TaFe$_{4}$In (space group F$\bar{4}$3m), neutral iron antisite on the tantalum site, 24-atom cell by DFT (PBEsol) → density of states within about 0.4 eV of the Fermi energy 0.824 states/eV per atom, DOS spin polarization near E$_{F}$ -1.49 %, total magnetization of the cell 29.98 μ_B, largest on-site spin moment 2.849 μ_B
Zn$_{3}$In (space group Cmcm) by DFT-LDA → computed E$_{gap}$ 0.0 eV
Ti$_{3}$Ge (space group Cmcm), (100) surface plane, 9.0 Å film by HSE12s → density of states within about 0.2 eV of the Fermi energy 0.595 states/eV per atom
Co$_{2}$Cu$_{5}$Al$_{5}$ (space group P3m1), platinum-on-cobalt substitution (next to 6 Al and 6 Co), 25% Pt by r2SCAN meta-GGA (remark: doubtful: two programs disagree under PBEsol) → lattice parameter c 24.26 Å
Sr$_{2}$Pd$_{3}$ (space group Cmce), (110) surface plane, 7.2 Å film by HSE06 hybrid DFT (remark: doubtful: it includes the strain energy of another functional's geometry) → E$_{surf}$ 0.9 J/m^2
NiCu$_{6}$Zn (space group P4/mmm), platinum-on-copper substitution (site 1 of 2), 1 in 24 by HSE06 hybrid DFT → density of states within about 0.4 eV of the Fermi energy 0.265 states/eV per atom
La$_{2}$Pd$_{2}$Si$_{3}$Ge (space group Amm2) by HSE06 hybrid DFT → E$_{f}$ -1.0 eV/atom
Cs$_{4}$Au$_{2}$AsBi (space group Amm2), antimony-on-bismuth substitution, 1 in 4 by r²SCAN+D3(BJ)-ATM (remark: doubtful: it includes the strain energy of another functional's geometry) → substitutional energy -0.4 eV
MgCd$_{3}$SeTe$_{3}$ (space group Amm2), neutral vacant selenium site, 32-atom cell, from the pure elements by HSE06 hybrid DFT → E$_{form}$ 3.1 eV
V$_{2}$AlF$_{9}$ (space group P$\bar{3}$m1) by HSE06 hybrid DFT → computed occupied-unoccupied gap 2.920 eV, largest on-site spin moment 1.658 μ_B
Al2GaInO6 (space group C2/c), (001) surface, 7.8 Å slab by r2SCAN meta-GGA → E$_{surf}$ 1.5 J/m^2
VCr$_{5}$ (space group Cmmm), neutral vacant chromium site (next to 8 Cr), 24-atom cell, V-rich by vdW-DF-C09 (remark: doubtful: it includes the strain energy of another functional's geometry) → E$_{form}$ 3.7 eV
ScPdGa4 (space group P21/m), Hg substituting for Ga (10-fold site), 1 in 16 by HSE06 hybrid DFT → density of states within about 0.4 eV of the Fermi energy 0.245 states/eV per atom
bismuth cobaltite (space group Pnma), (001) surface plane, 10.6 Å film by HSE12+SOC → computed E$_{gap}$ 2.0 eV; vs measured: bulk BiCoO3 (tetragonal perovskite, P4mm): band gap = 1.7 eV (powder, soft X-ray emission and absorption)
Pd$_{3}$Ag$_{4}$ (space group Immm), (010) surface plane, 5.9 Å film by DFT (PBEsol) → E$_{surf}$ 1.5 J/m^2
TaMoN (space group P4/nmm), (110) surface, 8.7 Å film by HSE12s → computed E$_{gap}$ 0.0 eV
Mg$_{6}$SiO$_{8}$ (space group Fm$\bar{3}$m), neutral silicon antisite on the magnesium site, 60-atom cell, from the pure elements by DFT-LDA (remark: doubtful: it includes the strain energy of another functional's geometry) → E$_{form}$ 5.6 eV
Ag$_{2}$SiAs$_{2}$ (space group I$\bar{4}$2d), (110) surface plane, 9.6 Å film by HSE06 hybrid DFT → E$_{surf}$ 0.4 J/m^2
Rh2CoAl3 (space group P4/mmm), (110) surface, 8.3 Å film by r2SCAN meta-GGA → density of states within about 0.2 eV of the Fermi energy 0.331 states/eV per atom, DOS spin polarization near E$_{F}$ -20.84 %, largest on-site spin moment 1.187 μ_B
HfSSe (space group Cm) by r²SCAN+D3(BJ) → V/N 24 A^3/atom
HfPd$_{2}$Ag (space group P4/mmm) by HSE06 hybrid DFT → density of states within about 0.4 eV of the Fermi energy 0.270 states/eV per atom
Hf$_{2}$MoZn$_{2}$ (space group Cmmm) by rev-vdW-DF2 (remark: doubtful: it includes the strain energy of another functional's geometry) → E$_{f}$ -0.1 eV/atom
Co$_{2}$Pt$_{3}$Ni (space group P$\bar{3}$m1), (0001) surface plane, 19.3 Å film by EAM (force field) → E$_{surf}$ 2.6 J/m^2
W$_{3}$Mo$_{2}$S$_{5}$Se$_{5}$ (space group Cm), neutral vacant sulfur site (site 1 of 5), 30-atom cell by GFN1-xTB (tight binding) (remark: doubtful: it relaxed to a cell whose proportions differ from the given one's by over 8%) → computed width of the largest electronic gap close to E$_{F}$ 0.755 eV, computed occupied-unoccupied gap 0.755 eV